Computed values

compound, symmetry, system, method, remark, result, experiment
PtCo2PdNi4, Pmmm, "+1% uniaxial deformation along [100], cell otherwise fixed", DFT-r2SCAN, "doubtful: the cells may be in different spin or electronic states, so their differences needn't come from the stated change", density of states within about 0.2 eV of the Fermi level 1.004 states/eV per atom; spin polarisation near the Fermi level -74.05 %; largest spin moment on one atom 2.095 μB, -
L10 NiFe, -, sheared by +2.25% between the [001] and [110] axes, DFT-HSE06, -, density of states within about 0.2 eV of the Fermi level 0.440 states/eV per atom; spin polarisation near the Fermi level -55.54 %; largest spin moment on one atom 3.161 μB, "unstrained NiFe (alloy, Fm-3m): ordered moment = 2.6 μB (for Fe, neutron diffuse scattering)"
Yb2Sc2O, P4/mmm, pressure: 8 GPa, DFT-PBEsol, -, density of states within about 0.2 eV of the Fermi level 1.110 states/eV per atom, -
SrZn2Sb2, P-3m1, -, DFT-PBEsol, -, density of states within about 0.2 eV of the Fermi level 0.044 states/eV per atom, -
CoNi4Al5, P3m1, "-3.6% biaxial strain in the (0001) plane, other dimensions held", DFT-PBEsol, -, "density of states within about 0.2 eV of the Fermi level 0.685 states/eV per atom; spin polarisation near the Fermi level -20.37 %; largest spin moment on one atom 0.980 μB; energy relative to the unstrained cell 36.25 meV/atom; mean in-plane stress, positive in tension -13.98 GPa", -
Pd4Ag, R-3m, +2% [11-20] uniaxial strain, DFT-PBEsol, "doubtful: the average over energy may be far from the value at the Fermi level itself, and can even change the other way", density of states within about 0.2 eV of the Fermi level 1.651 states/eV per atom, -
MgLaNi2Al2, P-3m1, cell parameters taken from MgLaNi2Ga2, DFT (LDA), -, density of states within about 0.2 eV of the Fermi level 0.655 states/eV per atom, -
TaSiC2, Pmm2, cell parameters taken from GeSiC2, vdW-DF, -, density of states within about 0.2 eV of the Fermi level 0.242 states/eV per atom; mean Fermi velocity 5.774 10⁵ m/s, -
In2Ga2SSe5, P-3m1, -, DFT (LDA), "doubtful: the average over energy may be far from the value at the Fermi level itself, and can even change the other way", density of states within about 0.2 eV of the Fermi level 0.391 states/eV per atom, -
Nb3WMo4, P4/mmm, -, DFT-HSE06, -, density of states within about 0.2 eV of the Fermi level 0.480 states/eV per atom; shear modulus (Hill average) 95.64 GPa; Young's modulus (Hill average) 254.8 GPa; elastic constant C11 456.2 GPa; elastic constant C12 150.2 GPa; elastic constant C13 152.4 GPa, -
ScPt6Zn, P4/mmm, -, DFT-r2SCAN, -, density of states within about 0.2 eV of the Fermi level 0.734 states/eV per atom; shear modulus (Hill average) 91.79 GPa; Young's modulus (Hill average) 242.6 GPa; elastic constant C11 317.1 GPa; elastic constant C12 177.7 GPa; elastic constant C13 182.8 GPa, -
ZrTa2C3, I4/mmm, -2.4% [100] uniaxial strain, DFT-r2SCAN, -, "density of states within about 0.2 eV of the Fermi level 0.286 states/eV per atom; energy relative to the unstrained cell 10.75 meV/atom; uniaxial stress, positive in tension -12.24 GPa", -
ScPtAgAl, F-43m, -, DFT-r2SCAN, -, density of states within about 0.2 eV of the Fermi level 0.441 states/eV per atom; mean Fermi velocity 6.048 10⁵ m/s; shear modulus (Hill average) 32.62 GPa; Young's modulus (Hill average) 90.72 GPa; elastic constant C11 166.9 GPa; elastic constant C12 123.8 GPa, -
LaPdSi2, Cmcm, -, DFT-r2SCAN, -, density of states within about 0.2 eV of the Fermi level 0.362 states/eV per atom, -
zirconium nitride, P-62m, -, MS0, -, density of states within about 0.2 eV of the Fermi level 0.654 states/eV per atom, -
In4BN4Sb, R3m, -, r²SCAN+rVV10, -, density of states within about 0.2 eV of the Fermi level 0.116 states/eV per atom, -